Calculated properties

GGA-PBE run on Ge3Sn3N8 (space group Pm), -2% uniaxial strain along [001] finished: a-axis lattice constant = 8.513 angstrom, unit-cell parameter b = 3.287 angstrom, c = 8.369 angstrom, volumetric mass density = 5.527 g/cc, mean NN distance = 1.912 angstrom, shortest N–X distance (X in the first shell) = 1.849 angstrom
rev-vdW-DF2 run on BaMnAsCl (space group Cm), +3.6% biaxial strain in the (001) plane finished: a-axis lattice constant = 7.718 angstrom, unit-cell parameter b = 4.557 angstrom, c = 6.834 angstrom, volumetric mass density = 4.182 g/cc, mean NN distance = 2.672 angstrom, shortest As–X distance (X in the first shell) = 2.621 angstrom
GGA-PBEsol run on BeCdNCl (space group P3m1), at 5 GPa finished: a-axis lattice constant = 3.507 angstrom, c = 5.926 angstrom, volumetric mass density = 4.494 g/cc, mean NN distance = 1.851 angstrom
PBE+D3(BJ) run on monoclinic Mo2WTaSe8 (space group No. 8), +0.75% uniaxial strain along [010] finished: a-axis lattice constant = 25.87 angstrom, unit-cell parameter b = 3.343 angstrom, c = 5.744 angstrom, volumetric mass density = 8.149 g/cc, mean NN distance = 2.542 angstrom, shortest Ta–X distance (X in the first shell) = 2.567 angstrom
GGA-PBEsol run on rhombohedral GeSb2SeTe3 (space group No. 160) finished: a-axis lattice constant = 4.182 angstrom, c = 38.42 angstrom, volumetric mass density = 6.660 g/cc, mean NN distance = 2.918 angstrom, shortest Sb–X distance (X in the first shell) = 2.837 angstrom, longest center-to-vertex distance in the Sb coordination polyhedron = 3.115 angstrom
GGA-PBE run on T′-CuPr2O4, at 7.5 GPa finished: a-axis lattice constant = 3.916 angstrom, c = 11.65 angstrom, volumetric mass density = 7.611 g/cc, mean NN distance = 2.161 angstrom, shortest Pr–X distance (X in the first shell) = 2.313 angstrom, longest center-to-vertex distance in the Pr coordination polyhedron = 2.581 angstrom; vs experiment: CuPr2O4 (I4/mmm) at ambient pressure: a = 3.962, c = 12.214 Å (diffraction)
DFT-LDA run on monoclinic VTa3O10 (space group No. 6), at 6 GPa finished: a-axis lattice constant = 6.373 angstrom, unit-cell parameter b = 3.649 angstrom, c = 7.460 angstrom, volumetric mass density = 7.305 g/cc, mean NN distance = 1.853 angstrom, shortest Ta–X distance (X in the first shell) = 1.833 angstrom
GGA-PBEsol run on CaCu2ZrS4 (space group Pc), +3.6% biaxial strain in the (100) plane finished: a-axis lattice constant = 6.055 angstrom, unit-cell parameter b = 7.019 angstrom, c = 6.742 angstrom, volumetric mass density = 4.506 g/cc, mean NN distance = 2.354 angstrom, shortest Zr–X distance (X in the first shell) = 2.537 angstrom
GGA-PBEsol run on monoclinic ordered Hg0.5Zn0.5S (space group No. 3), -2.4% uniaxial strain along [001] finished: a-axis lattice constant = 6.878 angstrom, unit-cell parameter b = 3.932 angstrom, c = 8.740 angstrom, volumetric mass density = 6.958 g/cc, mean NN distance = 2.374 angstrom, shortest S–X distance (X in the first shell) = 2.290 angstrom
GGA-PBEsol run on trigonal CoRh (space group No. 156) finished: a-axis lattice constant = 2.603 angstrom, c = 8.272 angstrom, volumetric mass density = 11.07 g/cc, mean NN distance = 2.485 angstrom, shortest Co–X distance (X in the first shell) = 2.410 angstrom, longest center-to-vertex distance in the Co coordination polyhedron = 2.603 angstrom
PBE+D3(BJ) run on monoclinic ordered W0.5Mo0.5S0.25Se1.75 (space group No. 8) finished: a-axis lattice constant = 26.02 angstrom, unit-cell parameter b = 3.261 angstrom, c = 5.647 angstrom, volumetric mass density = 8.123 g/cc, mean NN distance = 2.498 angstrom, β (conventional cell) = 102.5 degrees
r²SCAN run on Ti2CGe MAX phase (space group No. 194) finished: a-axis lattice constant = 3.088 angstrom, c = 12.91 angstrom, volumetric mass density = 5.620 g/cc, mean NN distance = 2.277 angstrom, shortest C–X distance (X in the first shell) = 2.124 angstrom, longest center-to-vertex distance in the C coordination polyhedron = 2.124 angstrom; vs experiment: a = 3.07, c = 12.93 Å (MAX phase), density = 5.64 g/cm³ (H-phase, hexagonal, X-ray)
GGA-PBEsol run on orthorhombic Cu3Ba2YO7 (space group No. 47), -3% biaxial strain in the (010) plane finished: a-axis lattice constant = 3.674 angstrom, unit-cell parameter b = 3.969 angstrom, c = 11.16 angstrom, volumetric mass density = 6.802 g/cc, mean NN distance = 2.054 angstrom, shortest Y–X distance (X in the first shell) = 2.324 angstrom; vs experiment: Cu3Ba2YO7 (Pmmm): a = 3.819, b = 3.883, c = 11.669 Å (295 K, on the paper's own axes); unstrained Cu3Ba2YO7 (Pmmm): density = 6.4 g/cm³ (single crystal)
GGA-PBEsol run on rhombohedral ordered In0.8Ga0.2P0.6As0.4 (space group No. 160) finished: a-axis lattice constant = 4.153 angstrom, c = 51.07 angstrom, volumetric mass density = 5.039 g/cc, mean NN distance = 2.522 angstrom
GGA-PBE run on tetragonal Al3Cu3N2F6 (space group No. 115), at 4 GPa finished: a-axis lattice constant = 3.906 angstrom, c = 9.576 angstrom, volumetric mass density = 4.700 g/cc, mean NN distance = 1.948 angstrom, shortest Cu–X distance (X in the first shell) = 2.112 angstrom, longest center-to-vertex distance in the Cu coordination polyhedron = 2.184 angstrom
GGA-PBEsol run on Ag2Cu2Al (space group I4mm), -0.8% biaxial strain in the (001) plane finished: a-axis lattice constant = 2.957 angstrom, c = 16.14 angstrom, volumetric mass density = 8.701 g/cc, mean NN distance = 2.568 angstrom, shortest Ag–X distance (X in the first shell) = 2.655 angstrom, longest center-to-vertex distance in the Ag coordination polyhedron = 3.145 angstrom